Computed values

Formula; Space group; Functional; Cell volume per atom [Å³ per atom]; experiment
VTaC₂; R3̄m, rhombohedral; PBEsol; 9.9; -
Na; P63/mmc; EAM (force field); 43.2; volume 37.81 Å³/atom (5 K, diffraction)
Cd₃ZnS₄; Amm2, orthorhombic; PBEsol; 23.3; -
HgSnNP; P3m1, trigonal; PET-MAD-S 1.6 (machine-learned potential); 21.1; -
Hf₃Zr₃C₂N₄; Pm, monoclinic; PET-OMat-S (machine-learned potential); 12.2; -
Nb2Cd3Sb4; P-43m; PET-OMAD-S (machine-learned potential); 28.3; -
Hf₂ZrC₂N; C2/m, monoclinic; PBEsol; 12.1; -
ZrWC; P3m1, trigonal; PET-MAD-S 1.6 (machine-learned potential); 14.3; -
In₄AlP₅; I4̄, tetragonal; PBE; 25.2; -
GaAl2Sb3; Cm; MACE-MPA-0 (machine-learned potential); 29.9; -
SnSi5; P21/m; PBEsol; 22.1; -
MoW2O9; Cmmm; r²SCAN; 14.9; -
luzonite-type InGa₃P₄; P4̄3m, cubic; PBE; 22.2; -
Mg₂Zn₅CdO₈; P1, triclinic; MACE-MPA-0 (machine-learned potential); 12.8; -
YSc2GaAlN5; Cm; PET-MAD-S 1.6 (machine-learned potential); 11.2; -
ZnSiO3; R3c; PBEsol; 8.4; ZnSiO3 (C2/c): volume 11.05 Å³/atom (diffraction)
Cd₄P₆ICl; C2, monoclinic; PET-OMat-S (machine-learned potential); 24.1; -
ZrTiSi₂; Pmn2₁, orthorhombic; PBEsol; 15.9; -
NbTiO4; Cmmm; MACE-MPA-0 (machine-learned potential); 11.5; -
PtPd₂NiSi₂Ge₂; Pm, monoclinic; PBEsol; 14.6; -
Ge₂Sb₄SeTe₇; Cm, monoclinic; LDA; 29.0; -
GaAlGeO₅; Pc, monoclinic; r²SCAN; 11.8; -
KGeI₃; R3m, rhombohedral; PBEsol; 40.4; -
BaSi; Cmcm, orthorhombic; r²SCAN; 31.6; volume 30.97 Å³/atom (diffraction)